Compound & Space group & Case & Functional & Remark & Result & experimental value \\
\hline
MgCdZnO$_{3}$ & No. 156 & - & DFT (PBEsol) & - & lattice constant a 3.099 angstrom; cell parameter along the c axis 7.704 angstrom; calculated density 6.481 g/cm3; average nearest-neighbor distance ⟨d$_{NN}$⟩ 2.166 angstrom; minimum first-shell distance around O 2.123 angstrom; longest O–neighbour distance in the first coordination sphere 2.334 angstrom & - \\
Si$_{2}$CGe & No. 187 & - & rVV10 & - & lattice constant a 3.647 angstrom; cell parameter along the c axis 7.704 angstrom; calculated density 2.635 g/cm3; average nearest-neighbor distance ⟨d$_{NN}$⟩ 2.106 angstrom; minimum first-shell distance around Ge 2.106 angstrom; longest Ge–neighbour distance in the first coordination sphere 2.106 angstrom & - \\
WZr$_{2}$SnS$_{8}$ & No. 6 & at 4 gigapascals & rev-vdW-DF2 & - & lattice constant a 6.338 angstrom; lattice constant b 3.497 angstrom; cell parameter along the c axis 11.18 angstrom; calculated density 5.066 g/cm3; average nearest-neighbor distance ⟨d$_{NN}$⟩ 2.480 angstrom; avg. NN distance at the S site (3 neighbors) 2.526 angstrom & - \\
Si3C2Ge & P3m1 & - & rev-vdW-DF2 & - & lattice constant a 3.031 angstrom; cell parameter along the c axis 21.10 angstrom; calculated density 3.580 g/cm3; average nearest-neighbor distance ⟨d$_{NN}$⟩ 1.981 angstrom; minimum first-shell distance around Si 1.864 angstrom; longest Si–neighbour distance in the first coordination sphere 1.904 angstrom & - \\
ordered PbSe$_{0.5}$Te$_{0.5}$ & No. 166 & - & DFT (PBEsol) & - & lattice constant a 4.430 angstrom; cell parameter along the c axis 21.69 angstrom; calculated density 8.394 g/cm3; average nearest-neighbor distance ⟨d$_{NN}$⟩ 3.099 angstrom; minimum first-shell distance around Pb 3.064 angstrom; longest Pb–neighbour distance in the first coordination sphere 3.202 angstrom & - \\
KMgMnF$_{6}$ & No. 74 & - & PBE+U & - & lattice constant a 7.189 angstrom; lattice constant b 7.717 angstrom; cell parameter along the c axis 10.07 angstrom & - \\
Ge & P43212 & -0.75% uniaxial strain along [110] & DFT (PBE) & - & lattice constant a 6.003 angstrom; cell parameter along the c axis 7.176 angstrom; calculated density 5.598 g/cm3; average nearest-neighbor distance ⟨d$_{NN}$⟩ 2.519 angstrom; minimum first-shell distance around Ge 2.518 angstrom; longest Ge–neighbour distance in the first coordination sphere 2.550 angstrom & Ge (γ, tP12, P43212): density = 5880 kg/m³ (metastable, decompressed from high pressure); unstrained Ge (st12, P43212): a = 5.93, c = 6.98 Å \\
Ge$_{5}$Si & No. 10 & - & DFT (PBEsol) & - & lattice constant a 6.906 angstrom; lattice constant b 3.990 angstrom; cell parameter along the c axis 9.769 angstrom; calculated density 4.827 g/cm3; average nearest-neighbor distance ⟨d$_{NN}$⟩ 2.426 angstrom; angle between the a and c axes of the conventional cell 90.02 ° & - \\
alpha-ZrSi & Pnma & - & DFT (PBEsol) & - & lattice constant a 6.948 angstrom; lattice constant b 3.775 angstrom; cell parameter along the c axis 5.280 angstrom; calculated density 5.723 g/cm3; average nearest-neighbor distance ⟨d$_{NN}$⟩ 2.589 angstrom; minimum first-shell distance around Zr 2.719 angstrom & a = 6.993, b = 3.784, c = 5.3 Å (powder, Debye-Scherrer XRD, on the paper's own axes), density = 5.66 g/cm³ (FeB type) \\
SnSi5N8 & R-3m & - & DFT (PBEsol) & - & lattice constant a 5.612 angstrom; cell parameter along the c axis 14.01 angstrom; calculated density 4.838 g/cm3; average nearest-neighbor distance ⟨d$_{NN}$⟩ 1.841 angstrom & - \\
IrNi$_{3}$Si$_{4}$ & No. 9 & -0.8% uniaxial deformation along [001] & DFT (r2SCAN) & - & lattice constant a 6.532 angstrom; lattice constant b 10.61 angstrom; cell parameter along the c axis 6.625 angstrom; calculated density 7.954 g/cm3; average nearest-neighbor distance ⟨d$_{NN}$⟩ 2.297 angstrom; minimum first-shell distance around Ir 2.342 angstrom & - \\
Na9Ga4 & Cmcm & at 1 GPa & DFT (r2SCAN) & - & lattice constant a 5.251 angstrom; lattice constant b 9.099 angstrom; cell parameter along the c axis 26.67 angstrom; calculated density 2.532 g/cm3; average nearest-neighbor distance ⟨d$_{NN}$⟩ 2.849 angstrom; minimum first-shell distance around Na 2.962 angstrom & - \\
anatase TiO2 & I41/amd & - & DFT (PBEsol) & - & lattice constant a 3.765 angstrom; cell parameter along the c axis 9.549 angstrom; calculated density 3.918 g/cm3; average nearest-neighbor distance ⟨d$_{NN}$⟩ 1.926 angstrom; minimum first-shell distance around O 1.926 angstrom; longest O–neighbour distance in the first coordination sphere 1.981 angstrom & a = 3.785, c = 9.513 Å (anatase, powder, diffraction database), density = 3.894 g/cm³ (anatase, 298 K, X-ray density from lattice parameters) \\
CoAl$_{5}$ & No. 167 & - & DFT (PBEsol) & - & lattice constant a 4.668 angstrom; cell parameter along the c axis 27.20 angstrom; calculated density 3.763 g/cm3; average nearest-neighbor distance ⟨d$_{NN}$⟩ 2.675 angstrom & - \\
Ni$_{2}$InSb & No. 4 & at 8 gigapascals & DFT (PBE) & - & lattice constant a 4.922 angstrom; lattice constant b 5.045 angstrom; cell parameter along the c axis 5.074 angstrom; calculated density 9.367 g/cm3; average nearest-neighbor distance ⟨d$_{NN}$⟩ 2.567 angstrom; minimum first-shell distance around In 2.589 angstrom & - \\
Rb2V2CrO7 & P-421m & - & PBE+U & - & lattice constant a 9.046 angstrom; cell parameter along the c axis 5.732 angstrom & - \\
VMo4 & Fmmm & -3% uniaxial strain along [100] & DFT (PBE) & - & lattice constant a 3.038 angstrom; lattice constant b 4.483 angstrom; cell parameter along the c axis 22.11 angstrom; calculated density 9.590 g/cm3; average nearest-neighbor distance ⟨d$_{NN}$⟩ 2.654 angstrom; minimum first-shell distance around Mo 2.619 angstrom & - \\
ordered GaTe$_{0.25}$Se$_{0.5}$S$_{0.25}$ & No. 8 & -2.4% (001) biaxial strain & rev-vdW-DF2 & - & lattice constant a 10.65 angstrom; lattice constant b 6.195 angstrom; cell parameter along the c axis 7.678 angstrom; calculated density 5.287 g/cm3; average nearest-neighbor distance ⟨d$_{NN}$⟩ 2.517 angstrom; minimum first-shell distance around Se 2.447 angstrom & - \\
Ga4B3P7 & Cm & +1.5% uniaxial strain along [001] & DFT (PBE) & - & lattice constant a 15.85 angstrom; lattice constant b 3.558 angstrom; cell parameter along the c axis 8.961 angstrom; calculated density 3.765 g/cm3; average nearest-neighbor distance ⟨d$_{NN}$⟩ 2.120 angstrom; minimum first-shell distance around Ga 2.290 angstrom & - \\
Ni$_{3}$SO$_{6}$ & No. 146 & +0.75% (0001) biaxial strain & DFT (PBE) & not the ground state & lattice constant a 4.988 angstrom; cell parameter along the c axis 13.39 angstrom; calculated density 5.250 g/cm3; average nearest-neighbor distance ⟨d$_{NN}$⟩ 1.811 angstrom; minimum first-shell distance around S 1.637 angstrom; longest S–neighbour distance in the first coordination sphere 1.855 angstrom & - \\
calcite-type iron borate & No. 167 & - & PBE+U & - & lattice constant a 4.672 angstrom; cell parameter along the c axis 14.71 angstrom & a = 4.626, c = 14.496 Å (calcite structure) \\
GeSi$_{3}$C$_{3}$Sn & No. 6 & at 7.5 gigapascals & DFT-LDA & - & lattice constant a 5.558 angstrom; lattice constant b 3.251 angstrom; cell parameter along the c axis 5.769 angstrom; calculated density 4.963 g/cm3; average nearest-neighbor distance ⟨d$_{NN}$⟩ 1.942 angstrom; minimum first-shell distance around C 1.842 angstrom & - \\
Tb$_{2}$Gd$_{3}$Pt$_{3}$ & No. 193 & - & PBE+U & - & lattice constant a 8.533 angstrom; cell parameter along the c axis 6.309 angstrom & - \\
4H-zinc sulphide & - & -4.5% (0001) biaxial strain & DFT (PBE) & - & lattice constant a 3.675 angstrom; cell parameter along the c axis 12.95 angstrom; calculated density 4.274 g/cm3; average nearest-neighbor distance ⟨d$_{NN}$⟩ 2.305 angstrom; minimum first-shell distance around Zn 2.305 angstrom; longest Zn–neighbour distance in the first coordination sphere 2.337 angstrom & unstrained ZnS (4H, P63mc): a = 3.82, c = 12.48 Å; unstrained ZnS (phase not stated): density = 4.09 g/cm³ (300 K) \\